Computed values

| compound | space group | system | experiment | theory | volume [Å³/atom] |
|---|---|---|---|---|---|
| tetragonal BaZnIn₃ | I4̄m2 | - | - | DFT-HSE06 | 28 |
| tetragonal Rh₅Au | P4/mmm | - | - | DFT (LDA) | 14 |
| Cs2SrCl4 | I4/mmm | - | - | PBE0 | 40 |
| trigonal Ti₃Pt₃Pb₂Si | P3m1 | - | - | DFT-PBEsol | 19 |
| rhombohedral CdHgSTe | R3m | (101̄0) plane strained biaxially by -3.6% | - | DFT-HSE06 | 29 |
| tetragonal Sr₂Fe₂OS₂F₂ | I4/mmm | - | volume 16.32 Å³/atom (293 K, diffraction) | DFT-PBEsol | 15 |
| rhombohedral ZnGa | R3̄m | - | - | vdW-DF3-opt2 | 16 |
| rhombohedral RaIn₂Br₆ | R3 | - | - | rVV10 | 39 |
| rhombohedral CaCd₂ZnSe₄ | R3m | under 1 GPa | - | rev-vdW-DF2 | 28 |
| GaAl2B2N5 | Imm2 | - | - | DFT-HSE06 | 9 |
| rhombohedral Ta₂Cr₃Mn | R3̄m | - | - | DFT-HSE06 | 13 |
| In4AsPSb2 | Cm | - | - | WC | 30 |
| monoclinic Sb₂O₅ | C2/c | - | volume 11.37 Å³/atom (diffraction) | DFT (LDA) | 12 |
| monoclinic KNaZr₂O₆ | Cm | - | - | r2SCAN+D3(BJ) | 14 |
| hexagonal K₂HfH₆ | P6̄2m | (0001) plane strained biaxially by +1.5% | - | rSCAN | 13 |
| MnGaP2O8 | C2 | - | - | r2SCAN+rVV10 | 13 |
| In3GaAsSb3 | Pm | - | - | HSEsol | 31 |
| cubic BaSrAlNbO₆ | F4̄3m | - | - | DFT-PBEsol | 12 |
| hexagonal Ta₆CN₅ | P6̄m2 | - | - | DFT-PBEsol | 11 |
| tetragonal Ta₂GeSi₃ | P4/nmm | - | - | TM | 15 |
| trigonal RbLiGeF₆ | P312 | - | - | r2SCAN+D3(BJ) | 15 |
| rhombohedral Mo₂Ru₄AgAl | R3̄m | - | - | DFT-r2SCAN | 14 |
| monoclinic AgHgPSe₄ | Pc | - | - | DFT-PBEsol | 24 |
| Ga3AlSb2As2 | Pmm2 | - | - | PET-MAD-S 1.6 (machine-learned potential) | 26 |